Computed values

Q: What does PBEsol give for Al5P3As2 [Imm2]?
A: The formation enthalpy is -0.51 eV atom⁻¹.

Experiment gives InAs (F-43m) a volume of 27.79 Å³/atom (diffraction).
Task: estimate the BLYP result for indium monoarsenide.
Answer: mean atomic volume 31.8 Å^3/atom

Q: What does PBE give for Cs2RbSn3I9 [P-3m1] (remark: doubtful: the cell and its end members may not have kept one structure)?
A: The mixing enthalpy with respect to Pm-3m CsSnI3 and Pm-3m RbSnI3 is -0.006 meV atom⁻¹.

Task: estimate the PBEsol result for gallium incorporated on the aluminum sublattice (GaAl) (site 5 of 5) in WMoAl10 [P312] (1 out of 30).
Answer: lattice parameter a 4.881 Å, lattice parameter c 8.815 Å, average nearest-neighbor distance at the 12-coordinate dopant site 2.777 Å and volume change per atom -0.045 %

Q: What does HSE06 give for barium incorporated on the potassium sublattice (BaK) (9-fold site) in K4HgP2 [R-3m] (25% Ba-doped, under +0.8% (0001) epitaxial strain) (remark: doubtful)?
A: The total magnetic moment per cell is 0.481 μB and the largest atomic spin magnetic moment is 0.039 μB.

Task: estimate the PBE result for ScGaO3 [R3c].
Answer: mean atomic volume 11.0 Å^3/atom

Q: What does r²SCAN give for tin incorporated on the aluminum sublattice (SnAl) in CoAgAl2 [P4/mmm] (1 out of 16)?
A: The mean density of states in a window of roughly ±0.4 eV centred on EF is 0.233 states/eV per atom, the spin polarisation near the Fermi level is 11.68 %, the total magnetic moment per cell is 5.353 μB and the largest atomic spin magnetic moment is 0.822 μB.

Q: What does PBEsol give for a (001) film of RbBr (about 10 Å thick)?
A: The electron affinity χ is 1.57 eV.

Task: estimate the HSE06@PBE result for Sb substituting for Se in CdSeO3 [Pnma] (12.5% Sb).
Answer: calculated widest DOS gap near the Fermi level EF 2.397 eV, calculated gap between the highest occupied and lowest unoccupied levels 1.194 eV, total magnetic moment per cell 1 μB and largest atomic spin magnetic moment 0.208 μB

Q: What does PBE give for the (001) surface of BaNi2As2 [C2/m] (7.9 Å film)?
A: The work function Φ is 4.03 eV.

Task: estimate the PET-OMat-S (machine-learned potential) result for PtPdSi2 [Pmc21].
Answer: formation enthalpy -0.60 eV atom⁻¹

Q: What does PBEsol give for SnGe2N4 [P2_1/m] (remark: doubtful)?
A: The direction-averaged hole mass mh (harmonic mean) is 4.958 mₑ.

Task: estimate the SCAN result for the neutral titanium vacancy (VTi) in Heusler TiAlRu2 [Fm-3m] (relative to the pure elements, supercell of 32 atoms) (remark: doubtful: it includes the strain energy of another functional's geometry).
Answer: formation energy E_f 5.05 eV

Q: What does LDA give for a (100)-oriented LaRhGe3 surface [I4mm] (8.8 Å thick film)?
A: The work function Φ is 4.31 eV.

Q: What does MACE-MPA-0 (machine-learned potential) give for a (11-20)-oriented InBAs2 surface [R3m] (3.8 Å thick film)?
A: The surface formation energy is 0.11 J/m^2.

Task: estimate the PBE result for the (100) surface of Ga6P5As [C2] (5.9 Å film).
Answer: surface formation energy 0.78 J/m^2

Task: estimate the PBE result for the (010) surface of monoclinic ZrO2 [P21/c] (10.5 Å film).
Answer: IP 3.65 eV

Task: estimate the PBEsol result for CdHgSTe [P3m1].
Answer: formation enthalpy -0.26 eV atom⁻¹

Q: What does MACE-MPA-0 (machine-learned potential) give for a neutral hydrogen interstitial defect (H_i) in HfAl [P4/mmm] (32-atom cell, Al-rich growth conditions)?
A: The formation energy E_f is 0.14 eV.

Task: estimate the LDA result for phosphorus incorporated on the sulfur sublattice (PS) (next to 3 Mo) in TiMoS4 [P-6m2] (1 out of 16).
Answer: mean density of states in a window of roughly ±0.4 eV centred on EF 0.366 states/eV per atom

Task: estimate the PBE result for a sheet of platinum ditelluride.
Answer: IP 4.77 eV

Task: estimate the r²SCAN result for HfSiC2 [R3m].
Answer: calculated widest DOS gap near the Fermi level EF 1.631 eV and calculated gap between the highest occupied and lowest unoccupied levels 1.631 eV

Q: What does PBEsol give for Ti3Nb [Fm-3m]?
A: The magnetic moment is 0.00 μ_B/atom.

Task: estimate the LDA result for neutral cadmium on the tellurium site (CdTe) (next to 3 Mg and 1 Zn) in MgCdZnTe3 [P3m1] (relative to the pure elements, supercell of 24 atoms) (remark: doubtful: it includes the strain energy of another functional's geometry).
Answer: formation energy E_f 3.80 eV